{"formula": "GeS", "case": "sheet", "xc": "DFT-HSE06", "electron affinity [eV]": 2.94}
{"formula": "ordered Si0.5Ge0.5", "sg": "P2/c, monoclinic", "case": "under biaxial strain of +4.5% in the (001) plane", "xc": "DFT-PBE", "near-Fermi-level density of states (DOS, window half-width ≈ 0.2 eV) [states/eV per atom]": 0.401, "E_strain [meV atom⁻¹]": 32.46, "average in-plane stress (tensile positive) [GPa]": 5.757}
{"formula": "ZnAuAlO4", "sg": "R3m, rhombohedral", "case": "pressure: 4 GPa", "xc": "PET-OMat-S (machine-learned potential)", "average volume per atom [A^3/atom]": 11.4}
{"formula": "Pt4CuAl10", "sg": "I4/mmm, tetragonal", "case": "+1.2% uniaxial deformation along [110]", "xc": "DFT-PBE", "near-Fermi-level density of states (DOS, window half-width ≈ 0.4 eV) [states/eV per atom]": 0.368, "E_strain [meV atom⁻¹]": 0.694, "stress along the uniaxial loading direction (positive for tension) [GPa]": 1.049}
{"formula": "Ta3NbO10", "sg": "P4mm", "xc": "DFT-PBEsol", "directional harmonic mean hole mass ⟨1/mh*⟩⁻¹ [mₑ]": 1.516}
{"formula": "15R-zinc monosulfide", "case": "[11-20]–[1-100] shear strain: +6.75%", "expt.": "unstrained ZnS (phase not stated): hole mass 0.59 m_e", "xc": "mBJ", "directional harmonic mean hole mass ⟨1/mh*⟩⁻¹ [mₑ]": 0.642}
{"formula": "vacancy-ordered double perovskite cesium hexaiodoplatinate(IV)", "xc": "DFT-PBE", "Hill-averaged shear modulus GH [GPa]": 6.45, "modulus of elasticity (Hill average) [GPa]": 16.73, "C11 [GPa]": 19.43, "C12 [GPa]": 10.89, "C44 [GPa]": 8.50}
{"formula": "HfWO5", "sg": "I4mm, tetragonal", "xc": "MACE-MPA-0 (machine-learned potential)", "average volume per atom [A^3/atom]": 20.0}
{"formula": "Ga2GeSiO7", "sg": "Cm, monoclinic", "xc": "DFT-PBEsol", "average nearest-neighbor distance at the 6-coordinate Ga site [angstrom]": 2.030}
{"formula": "ordered PbZr0.5Ti0.5O3", "sg": "P4mm, tetragonal", "xc": "AM05", "calculated smallest valence-to-conduction band gap at the same k-point [eV]": 2.074}
{"formula": "RhPt", "sg": "P-6m2, hexagonal", "case": "pressure: 8 GPa", "xc": "DFT (LDA)", "average volume per atom [A^3/atom]": 13.7}
{"formula": "ordered HgSe0.5Te0.5", "sg": "P3m1, trigonal", "case": "constrained to the Cd2SeTe lattice", "xc": "PBE0", "calculated band gap [eV]": 0.00}
{"formula": "A15 triniobium germanide", "xc": "DFT-r2SCAN", "near-Fermi-level density of states (DOS, window half-width ≈ 0.2 eV) [states/eV per atom]": 1.307}
{"formula": "TaSi5C6", "sg": "Pm, monoclinic", "xc": "GFN1-xTB (tight binding)", "remark": "without LO-TO splitting", "highest optical phonon frequency at Γ [1/cm]": 788}
{"formula": "spinel CdIn2O4", "sg": "Fd-3m", "case": "+1.5% biaxial strain in the (001) plane", "expt.": "unstrained CdIn2O4 (Fd-3m): volume 13.75 Å³/atom (diffraction)", "xc": "PET-MAD-S 1.6 (machine-learned potential)", "average volume per atom [A^3/atom]": 14.0}
{"formula": "ordered Ge1.5Si1.5N4", "sg": "P-6, hexagonal", "case": "+3% biaxial strain in (0001), no Poisson relaxation", "xc": "DFT-PBEsol", "remark": "doubtful", "directional harmonic mean hole mass ⟨1/mh*⟩⁻¹ [mₑ]": 2.199, "E_strain [meV atom⁻¹]": 30.61}